MnInSi (Pnma, orthorhombic) was studied in PBEsol, where its volume equals 14.7 Å³/atom.

Within HSE06, SrCuTeO6 (P-31c, trigonal) is found to have a calculated band gap of 0.00 eV.

An ultrathin sheet of TiCl3 was studied in r2SCAN, where its lattice constant a equals 6.162 Å, its mean distance to the nearest neighbour equals 2.423 Å, its height between the outermost atoms equals 2.773 Å, its shortest distance from Ti to its first shell of neighbours equals 2.423 Å and its longest distance from Ti to its first shell of neighbours equals 2.423 Å.

Within SCAN, Ti2AuAg (I4/mmm, tetragonal) is found to have a calculated band gap of 0.00 eV.

Within PBEsol, CaNa2Se2 (P-3m1, trigonal) is found to have a calculated smallest direct gap of 2.333 eV.

Cd3GeS3Te (Amm2, orthorhombic) was studied in LDA (remark: doubtful: it includes the strain energy of another functional's geometry), where its formation energy equals -0.43 eV/atom.

TiRuRhAl (F-43m) was studied in LDA, where its formation energy equals -0.99 eV/atom.

Within LAK, YAgSSe (P2_1, monoclinic) (at 6 GPa) is found to have a hole mass (harmonic mean over directions) of 0.529 m_e.

Within PBEsol, Zn7Se6Te (R3m, rhombohedral) is found to have an electron effective mass of 0.08 m_e.

Within PET-OMat-S (machine-learned potential), černýite (Cu2CdSnS4) (+1% uniaxial strain along [110]) is found to have a volume of 21.8 Å³/atom.

Within r2SCAN, NaYSSe (R3m, rhombohedral) (+4.5% shear strain between [0001] and [1-100]) is found to have an onset of strong absorption (10 per μm) of 3.329 eV, a reflectance at 589 nm of 18.66 %, a refractive index at 589 nm of 2.521, an extinction coefficient at 589 nm of 0.000, a refractive index at 193 nm of 2.264 and an extinction coefficient at 193 nm of 1.710.

Y2AsTe (R-3m, rhombohedral) was studied in PBEsol, where its volume equals 25.9 Å³/atom.

SiSe2 (P-3m1) was studied in rev-vdW-DF2, where its volume equals 21.7 Å³/atom. Measurements on SiSe2 (Ibam) find a volume of 28.28 Å³/atom (diffraction).

AgBi2 (P-3m1) was studied in PBEsol, where its density equals 10.62 g/cm³, its mean distance to the nearest neighbour equals 2.889 Å, its lattice constant a equals 4.402 Å, its lattice constant c equals 4.900 Å and its mean distance from the Ag site to its 6 nearest neighbours equals 2.889 Å.

Within HSE06, LiZrIrSi (F-43m) is found to have a formation energy of -0.98 eV/atom.

ZrS (P63/mmc) was studied in r2SCAN, where its volume equals 17.7 Å³/atom. Experimentally, ZrS (P4/nmm) has a volume of 19.88 Å³/atom (diffraction).

GaAlPAs (P3m1, trigonal) (+1.5% biaxial strain in the (0001) plane) was studied in QSGW, where its calculated band gap equals 2.25 eV.

Within MACE-MPA-0 (machine-learned potential), tetragonal YNbO4 (at 6 GPa) is found to have a volume of 12.4 Å³/atom. Experiment gives YNbO4 (C2/c) at ambient pressure a volume of 12.36 Å³/atom (diffraction).

Within PBEsol, Y2S2Te (P-3m1, trigonal) is found to have a volume of 25.6 Å³/atom.

Ti2Fe2Rh2GaAl (P-4m2, tetragonal) (+4.5% shear strain between [100] and [001]) was studied in HISS, where its calculated band gap equals 1.36 eV.

Hf2Zr2Se7Te (Pm, monoclinic) (+1.5% uniaxial strain along [100]) was studied in rev-vdW-DF2, where its energy relative to the unstrained cell equals 1.544 meV/atom and its uniaxial stress, positive in tension equals 1.345 GPa.

Within HSE06+D3(BJ), C2H3AuClN (P21/m) (at 1.5 GPa) is found to have a calculated band gap of 4.18 eV.

Within LAK, MnFe5Al6 (P4/mmm) (+3.38% shear strain between [110] and [001]) is found to have a magnetic moment of 1.13 μB/atom.

Within HSE06, MnBiNO (P4/nmm, tetragonal) (at 12 GPa) is found to have a largest spin moment on one atom of 3.288 μB.